Calculated properties

Task: estimate the GFN1-xTB (tight binding) result for hexagonal ZrMoS4 (space group P-6m2) (-2.4% biaxial strain in the (0001) plane, other dimensions held) (remark: doubtful: it relaxed to a cell whose proportions differ from the given one's by over 8%; without LO-TO splitting).
Answer: highest Γ-point phonon frequency 383 1/cm

Q: What does PET-OMat-S (machine-learned potential) give for tetragonal ZrSi2C3 (space group I-4m2) (remark: without LO-TO splitting)?
A: The highest Γ-point phonon frequency is 784 1/cm.

Task: estimate the DFT-PBE result for orthorhombic ordered Si0.125Ge0.875 (space group Pmm2) (remark: without LO-TO splitting).
Answer: highest Γ-point phonon frequency 371 1/cm

Q: What does PET-OMAD-S (machine-learned potential) give for orthorhombic PtSi (-2% biaxial strain in the (001) plane) (remark: without LO-TO splitting)?
A: The highest Γ-point phonon frequency is 419 1/cm.

Task: estimate the DFT-PBEsol result for rhombohedral LiAgH2 (space group R-3m) (remark: without LO-TO splitting).
Answer: highest Γ-point phonon frequency 947 1/cm

Q: What does PET-OMAD-S (machine-learned potential) give for hexagonal Ta2NbC3 (space group P-6m2) (remark: without LO-TO splitting)?
A: The highest Γ-point phonon frequency is 602 1/cm.

Q: What does DFT-PBEsol give for rock-salt VC (space group Fm-3m) (at 12 GPa) (remark: without LO-TO splitting)?
A: The highest Γ-point phonon frequency is 606 1/cm.

Task: estimate the DFT-PBEsol result for rock-salt SnS (space group Fm-3m) (+2% biaxial strain in the (001) plane, other dimensions held) (remark: without LO-TO splitting).
Answer: highest Γ-point phonon frequency 54 1/cm

Task: estimate the CHGNet 0.3.0 (machine-learned potential) result for Ti2InC (space group P63/mmc) (at 9 GPa) (remark: without LO-TO splitting).
Answer: highest Γ-point phonon frequency 562 1/cm

Q: What does DFT-PBEsol give for cubic MgCu2 (space group Fd-3m) (at 10 GPa) (remark: without LO-TO splitting)?
A: The highest Γ-point phonon frequency is 369 1/cm.

Q: What does DFT-PBE give for trigonal Sr2H3I (space group P-3m1) (-2% uniaxial strain along [1-100]) (remark: without LO-TO splitting)?
A: The highest Γ-point phonon frequency is 950 1/cm.

Q: What does PET-MAD-S 1.6 (machine-learned potential) give for rhombohedral ordered In0.4Ga0.6Sb0.2As0.8 (space group R3m) (remark: without LO-TO splitting)?
A: The highest Γ-point phonon frequency is 264 1/cm.

Task: estimate the Stillinger-Weber (force field) result for tetragonal ordered Cd0.25Zn0.25Hg0.5Te (space group P-42m) (+1% uniaxial strain along [001]) (remark: without LO-TO splitting).
Answer: highest Γ-point phonon frequency 248 1/cm

Task: estimate the PET-OMat-S (machine-learned potential) result for a 2D form of NaNbCl6 (+3% biaxial strain in its plane) (remark: without LO-TO splitting).
Answer: highest Γ-point phonon frequency 384 1/cm

Q: What does SevenNet-0 (machine-learned potential) give for tetragonal CsSb4F13 (space group I-4) (remark: without LO-TO splitting)?
A: The highest Γ-point phonon frequency is 545 1/cm.

Q: What does DFT-PBEsol give for AlN (+2% biaxial strain in the (0001) plane, other dimensions held) (remark: without LO-TO splitting)?
A: The highest Γ-point phonon frequency is 689 1/cm.
In experiments on AlN (F-43m), the highest zone-centre phonon is 646 cm⁻¹ (film, infrared spectroscopic ellipsometry).

Task: estimate the DFT-PBEsol result for tetragonal BaPbZr2O6 (space group P4mm) (remark: without LO-TO splitting).
Answer: highest Γ-point phonon frequency 732 1/cm

Task: estimate the DFT-PBEsol result for rhombohedral ordered Si0.5Ge0.5 (space group R-3m) (+1% biaxial strain in the (0001) plane, other dimensions held) (remark: without LO-TO splitting).
Answer: highest Γ-point phonon frequency 462 1/cm
In experiments on Si0.5Ge0.5 (diamond-type random alloy, Fd-3m), the highest zone-centre phonon is 490 cm⁻¹ (film, 300 K, Raman scattering).

Q: What does SevenNet-l3i5 (machine-learned potential) give for tetragonal ZrSnSe4 (space group P-4m2) (remark: without LO-TO splitting)?
A: The highest Γ-point phonon frequency is 192 1/cm.

Task: estimate the DFT-PBE result for orthorhombic Ba2SI2 (space group Ibam) (remark: without LO-TO splitting).
Answer: highest Γ-point phonon frequency 257 1/cm

Task: estimate the PET-OMat-S (machine-learned potential) result for cubic ordered SrW0.5Mo0.5O3 (space group Fm-3m) (remark: without LO-TO splitting).
Answer: highest Γ-point phonon frequency 771 1/cm

Task: estimate the MACE-MPA-0 (machine-learned potential) result for Zn4S2SeTe (space group P3m1) (remark: without LO-TO splitting).
Answer: highest Γ-point phonon frequency 303 1/cm

Task: estimate the DFT-PBEsol result for ilmenite-type LiNbO3 (space group R-3) (at 8 GPa) (remark: without LO-TO splitting).
Answer: highest Γ-point phonon frequency 792 1/cm
As measured, LiNbO3 (R-3) at ambient pressure has a highest zone-centre phonon of 738 cm⁻¹ (powder, Raman scattering).

Q: What does MACE-MPA-0 (machine-learned potential) give for TaW2CN2 (space group P3m1) (remark: without LO-TO splitting)?
A: The highest Γ-point phonon frequency is 464 1/cm.

Task: estimate the PET-OMAD-S (machine-learned potential) result for orthorhombic TiMo (space group Cmmm) (+2.25% shear strain between [100] and [010]) (remark: without LO-TO splitting).
Answer: highest Γ-point phonon frequency 236 1/cm

Q: What does WC give for a 2D form of PbCl2 (+3% biaxial strain in its plane) (remark: without LO-TO splitting)?
A: The highest Γ-point phonon frequency is 170 1/cm.

Q: What does PET-OMat-S (machine-learned potential) give for rhombohedral Be3ZnSSe3 (space group R3m) (remark: without LO-TO splitting)?
A: The highest Γ-point phonon frequency is 553 1/cm.

Task: estimate the DFT-PBEsol result for a 2D form of SnS2 (+1.5% biaxial strain in its plane) (remark: without LO-TO splitting).
Answer: highest Γ-point phonon frequency 346 1/cm

Task: estimate the DFT-PBE result for rock-salt InN (space group Fm-3m) (on the lattice of ZrN) (remark: without LO-TO splitting).
Answer: highest Γ-point phonon frequency 317 1/cm
In the lab, InN (F-43m) shows a highest zone-centre phonon of 457 cm⁻¹ (film, Raman scattering).

Q: What does PET-OMat-S (machine-learned potential) give for BiSbSe4 (space group Cmcm) (remark: without LO-TO splitting)?
A: The highest Γ-point phonon frequency is 251 1/cm.

Task: estimate the MACE-MPA-0 (machine-learned potential) result for GaAs (+2% biaxial strain in the (110) plane) (remark: without LO-TO splitting).
Answer: highest Γ-point phonon frequency 240 1/cm
Experimentally, unstrained GaAs (F-43m) has a highest zone-centre phonon of 267.5 cm⁻¹ (zone-centre TO phonon).

Task: estimate the DFT-PBEsol result for AlB2-type TiB2 (space group P6/mmm) (remark: without LO-TO splitting).
Answer: highest Γ-point phonon frequency 901 1/cm